First-principles data

[GFN1-xTB (tight binding)] orthorhombic InAl₂BP₄ (Amm2): volume = 20 Å³ per atom
[PET-OMat-S (machine-learned potential)] monoclinic RuCu₅ intermetallic (Pm): volume = 12 Å³ per atom
[r²SCAN+SOC] orthorhombic Pd₂B (palladium boride) (Pnnm): volume = 13 Å³ per atom [lab value: volume = 12.47 Å³/atom (diffraction)]
[DFT-PBEsol] monoclinic AuO (gold oxide) (C2/c): volume = 16 Å³ per atom
[DFT-PBEsol] monoclinic strontium indium oxide (P2₁/m): volume = 15 Å³ per atom [lab value: SrIn2O4 (Pnma): volume = 13.10 Å³/atom (diffraction)]
[PET-OMat-S (machine-learned potential)] V2Zn3HgGa2 (Fmmm): volume = 15 Å³ per atom
[r²SCAN+D3(BJ)] rhombohedral neptunyl difluoride (R3̄m): volume = 15 Å³ per atom
[DFT-r2SCAN] monoclinic Fe₆IrAl intermetallic (C2/m): volume = 12 Å³ per atom
[SevenNet-l3i5 (machine-learned potential)] orthorhombic ordered In₂Al₀.₅Ga₀.₅PBi₂ (C222): volume = 33 Å³ per atom
[PET-OMAD-S (machine-learned potential)] monoclinic ordered Ga₀.₅Al₀.₅As₀.₁₂₅P₀.₁₂₅Sb₀.₇₅ (Cm): volume = 27 Å³ per atom
[DFT-PBEsol] Ba4Ru4As3PF4 (I4mm): volume = 20 Å³ per atom
[DFT-r2SCAN] tetragonal ZrFe₄Ge₂ (zirconium iron germanide) (P4₂/mnm) (remark: doubtful): volume = 14 Å³ per atom
[PET-OMat-S (machine-learned potential)] Cu2CdHg3Ga2Se8 (C2): volume = 26 Å³ per atom
[r²SCAN+rVV10] orthorhombic Zr₂Ag₂In₃Sn intermetallic (Fmmm): volume = 21 Å³ per atom
[PET-OMat-S (machine-learned potential)] orthorhombic ordered Ba₀.₅Sr₁.₅VO₄ (Amm2): volume = 14 Å³ per atom
[r²SCAN+D3(BJ)] monoclinic LuSbI₆ (C2): volume = 42 Å³ per atom
[PET-OMat-S (machine-learned potential)] tetragonal Hf₂Ni₂AlSb (hafnium nickel aluminum antimonide) (I4̄2d): volume = 18 Å³ per atom
[DFT-PBEsol] hexagonal Mg₃IrGa₃Ge₂ (magnesium iridium gallium germanide) (P6̄2m): volume = 17 Å³ per atom
[DFT-PBEsol] hexagonal Mg₃Pd intermetallic (P6₃/mmc): volume = 19 Å³ per atom [lab value: Mg3Pd (P63cm): volume = 19.39 Å³/atom (293 K, diffraction)]
[DFT-r2SCAN] monoclinic ordered Hg₀.₄Zn₀.₅Cd₀.₁S₀.₆Te₀.₄ (Cm): volume = 26 Å³ per atom
[DFT-PBEsol] monoclinic SrPbTi₆O₁₄ (strontium lead titanium oxide) (Pm): volume = 12 Å³ per atom
[DFT (LDA)] tetragonal TiNiGe₂ (titanium nickel germanide) (P4/nmm): volume = 14 Å³ per atom
[DFT-r2SCAN] orthorhombic CoPt₃ intermetallic (Pmmm): volume = 14 Å³ per atom [lab value: CoPt3 (Pm-3m): volume = 14.06 Å³/atom (diffraction)]
[BEEF-vdW] Zn2Hg2STe3 (Cm): volume = 31 Å³ per atom